DFT results

Calculations on AgLi₂Br₂Cl [Cmc2₁, #36] with r2SCAN+rVV10 yield a calculated min. direct gap of 3.62 eV.
With HSE06, we obtain for dilithium chromate [R3̄, #148] a calculated min. direct gap of 4.43 eV and a calculated energy gap including spin-orbit interaction of 4.40 eV.
With HSE06, we obtain for C₁₀H₈HgI₂N₂S₂ [C2/c, #15] a calculated min. direct gap of 3.99 eV, a calculated energy gap including spin-orbit interaction of 3.81 eV and a calculated minimum vertical band gap in the presence of SOC of 3.84 eV.
With HSE06, we obtain for C₆H₁₂Cl₂CuN₄O₄ [P2₁/c, #14] a calculated min. direct gap of 3.88 eV.
With HSE06, we obtain for TiYBO₅ [C2/c, #15] a calculated min. direct gap of 4.38 eV and a calculated energy gap including spin-orbit interaction of 4.36 eV.
Calculations on HoPbCsBr₆ [P312, #149] with HSE06 (remark: 4f levels left out) yield a calculated min. direct gap of 4.89 eV.
With HSE06, we obtain for GdKSeS [R3m, #160] a calculated min. direct gap of 2.91 eV.
With HSE06, we obtain for Li₁₀N₃Cl [P6̄m2, #187] a calculated min. direct gap of 2.83 eV and a calculated energy gap including spin-orbit interaction of 2.50 eV.
With HSE06, we obtain for ordered Na₀.₂Li₀.₈Cl [C2/m, #12] a calculated min. direct gap of 7.38 eV and a calculated energy gap including spin-orbit interaction of 7.35 eV.
Calculations on Na2UN3 [C2/m] with HSE06 yield a calculated min. direct gap of 1.08 eV, a calculated energy gap including spin-orbit interaction of 0.78 eV and a calculated minimum vertical band gap in the presence of SOC of 0.78 eV.
With HSE06, we obtain for Pt₃CoO₆ [Cmmm, #65] a calculated min. direct gap of 1.33 eV and a calculated energy gap including spin-orbit interaction of 1.23 eV.
Measurements on TaKN2 (Pbca) find a band gap of 2.5 eV (powder, diffuse reflectance). With HSE06, we obtain for TaKN₂ [I4̄2d, #122] a calculated min. direct gap of 3.68 eV, a calculated energy gap including spin-orbit interaction of 3.66 eV and a calculated minimum vertical band gap in the presence of SOC of 3.66 eV.